* orthorhombic O8SnV3 (Immm): DFT (PBE) net magnetic moment 0.2 μB per atom
* orthorhombic MoTe4W (Pmn21), nanosheet, 1 layer: PET-OMAD-S (machine-learned potential) (remark: doubtful: it includes the strain energy of another functional's geometry) formation energy -0.1 eV per atom
* delta-Al3Ni2, (0001) slab, 4.9 Å film: WC (remark: doubtful: it includes the strain energy of another functional's geometry) surface energy 1.8 J/m²
* wurtzite CdSe (P63mc), (10-10) slab, 3.8 Å film: hybrid DFT (HSE06) calculated smallest direct gap 2.621 eV [lab value: bulk CdSe (wurtzite, P63mc): band gap = 1.75 eV (300 K)]
* In4P3N (P-43m), neutral P vacancy, 32-atom cell: DFT (PBE) density of states within about 0.4 eV of the Fermi level 0.142 states/eV per atom
* orthorhombic PdS2, neutral S on the Pd site (S_Pd), 24-atom cell: rev-vdW-DF2 density of states within about 0.4 eV of the Fermi level 0.174 states/eV per atom
* rhombohedral Al2AsIn3Sb4 (R3m), (11-20) slab, 8.9 Å film: PBE+D3(BJ) (remark: doubtful: it includes the strain energy of another functional's geometry) surface energy 0.5 J/m²
* wurtzite CdTe (P63mc), neutral Te-on-Cd antisite, 36-atom cell: mBJ calculated widest gap near the Fermi level 1.259 eV, calculated gap between filled and empty levels 1.259 eV [lab value: CdTe (P63mc): band gap = 1.47 eV (film, UV-Vis absorption)]
* monoclinic B3Ir2 (C2/m), (100) slab, 10.5 Å film: optB88-vdW work function 5.3 eV
* trigonal Al2AsP (P3m1), (11-20) slab, 7.9 Å film: vdW-DF-C09 (remark: doubtful: it includes the strain energy of another functional's geometry) surface energy 1.0 J/m²
* Sn3STe2 (P-3m1), (10-10) surface, 7.5 Å film: DFT (PBEsol) calculated smallest direct gap 0.606 eV
* orthorhombic AsNbPTa (Imm2), (100) slab, 8.4 Å film: DFT (PBE) (remark: doubtful: it includes the strain energy of another functional's geometry) surface energy 2.4 J/m²
* sudovikovite (PtSe2), neutral Se on the Pt site (Se_Pt), under +1.5% of biaxial strain in the (0001) plane, 27-atom cell, Pt-rich: DFT (PBE) (remark: doubtful: it includes the strain energy of another functional's geometry) formation energy 2.3 eV
* cubic CaH6OsSr (F-43m), (110) slab, 7.8 Å film: HSE06@PBE calculated smallest direct gap 2.861 eV
* wulfenite (MoO4Pb): DFT (PBE) calculated band gap 2.7 eV
* Ru2RhNiAl4 (R-3m), neutral Ru-on-Rh antisite, 32-atom cell: revPBE (remark: doubtful: the average over energy may be far from the value at the Fermi level itself, and can even change the other way) density of states within about 0.4 eV of the Fermi level 0.253 states/eV per atom